DFT results

Within EAM (force field), Pd8Ni3Pt in P1, triclinic is found to have a volume of 14 Å³ per atom.
ordered Hf0.5Zr0.5Sb0.5As0.5 in P-3m1, trigonal was studied in DFT (LDA) (remark: doubtful: it includes the strain energy of another functional's geometry), where its energy relative to the P-6m2 order equals 1.209 meV/atom.
Sr2OsBiO6 in R-3, rhombohedral was studied in MACE-MPA-0 (machine-learned potential), where its volume equals 15 Å³ per atom.
TiIr2Ni in I-4m2 was studied in SevenNet-0 (machine-learned potential), where its bulk modulus equals 232 GPa.
Within MVS, SrCa2CuSi2O8 in P-3m1, trigonal is found to have a net moment of 0.1 μB per atom.
Within mTASK, HfSTe in F-43m, cubic is found to have a calculated smallest direct gap of 0.521 eV.
Within DFT (LDA), Pu2Co in P-62m, hexagonal ((0001) in-plane biaxial strain of +3.6%) is found to have a net moment of 3.4 μB per atom.
CsTlTcFCl5 in Imm2, orthorhombic was studied in DFT-PBEsol, where its calculated band gap equals 0.0 eV.
Within r2SCAN+SOC, Pd7Al3 in C2/m, monoclinic ((010) in-plane biaxial strain of -1.6%) is found to have a calculated band gap of 0.0 eV.
ZrScRu7 in Cm, monoclinic was studied in DFT (r2SCAN), where its volume equals 16 Å³ per atom.
CdAlInS2Te2 in C2, monoclinic was studied in AM05, where its mean electron mass equals 0.18 electron masses.
MgZn2F6 in P-31m was studied in DFT (r2SCAN), where its mean electron mass equals 0.50 electron masses.
SrB6 (strontium boride) in Pm-3m, cubic was studied in DFT (r2SCAN), where its bulk modulus equals 153 GPa.
Within DFT (LDA), Mg2Ni2Al in Immm, orthorhombic (+2.25% [001]/[100] shear strain) is found to have a density of states within about 0.2 eV of the Fermi level of 0.436 states/eV per atom.
Within DFT (r2SCAN), NaHgS in C2/m is found to have a calculated band gap of 2.1 eV.
Within PET-OMAD-S (machine-learned potential), Mg4CuGa in I422, tetragonal ((110) in-plane biaxial strain of +1.6%) is found to have a volume of 19 Å³ per atom.
Within DFT-PBEsol, CoPt3Ti3Al in C222, orthorhombic is found to have a volume of 15 Å³ per atom.
Pb4MgSe2Te3 in I4mm was studied in GFN1-xTB (tight binding), where its volume equals 27 Å³ per atom.
MgPd5Hg2 in I4/mmm was studied in PET-MAD-S 1.6 (machine-learned potential), where its lowest optical phonon at the zone centre (negative if imaginary) equals 85.43 cm⁻¹.
V2Ir5Mn in Amm2, orthorhombic was studied in PET-OMat-S (machine-learned potential), where its bulk modulus equals 249 GPa.
Within PBEsol+DMFT, Fe2Si (diiron silicide) in P-3m1, trigonal is found to have a largest lasting moment of a d shell in the paramagnet of 2.300 μB and a largest instantaneous moment of a d shell of 2.572 μB.
Within DFT-PBEsol, RbNaAuBr4 in Pmmm, orthorhombic is found to have a volume of 32 Å³ per atom.
Within DFT (LDA), LaOs2Ga2C in P4/mmm, tetragonal is found to have a volume of 16 Å³ per atom.
Within MACE-MPA-0 (machine-learned potential), CaSc2Ni in P4/mmm is found to have a bulk modulus of 49 GPa.
CaOsFeP2 in I-4m2, tetragonal was studied in hybrid DFT (HSE06) (remark: doubtful: it includes the strain energy of another functional's geometry), where its energy of formation equals -0.5 eV per atom.
Within DFT (LDA), LaCu3P2 in P-3m1, trigonal is found to have a density of states within about 0.2 eV of the Fermi level of 0.103 states/eV per atom.
CdI2-type vanadium(IV) telluride ((0001) in-plane biaxial strain of -3%) was studied in r2SCAN+rVV10 (remark: doubtful), where its volume equals 26 Å³ per atom. Experimentally, unstrained VTe2 (C2/m) has a volume of 24.47 Å³/atom (diffraction).
Nb2W5 in R-3m, rhombohedral ((11-20) in-plane biaxial strain of -1%) was studied in DFT (r2SCAN), where its lattice constant c equals 19.28 Å, its density equals 16.11 g/cm³, its mean distance to the nearest neighbour equals 2.718 Å, its shortest distance from Nb to its first shell of neighbours equals 2.746 Å, its longest distance from Nb to its first shell of neighbours equals 2.797 Å and its strain normal to the (11-20) plane equals 0.936 %.
Within DFT-PBEsol, HgAsSb in P3m1 (+1% biaxial strain in the (0001) plane) is found to have a volume of 25 Å³ per atom.
Within DFT (r2SCAN), Ti6In2N in P-3m1 (at 4.5 GPa) is found to have a lattice constant a of 5.860 Å, a lattice constant c of 4.751 Å, a density of 6.239 g/cm³, a mean distance to the nearest neighbour of 2.257 Å, a shortest distance from Ti to its first shell of neighbours of 2.068 Å and a longest distance from Ti to its first shell of neighbours of 2.068 Å.
stannite-type Cu2CdSnTe4 was studied in B3PW91, where its calculated band gap equals 0.9 eV.
Sn3SSeTe in C2, monoclinic (ordered C2 structure with 71% unlike-atom pairs) was studied in AM05 (remark: doubtful: it includes the strain energy of another functional's geometry), where its energy of formation equals -0.3 eV per atom.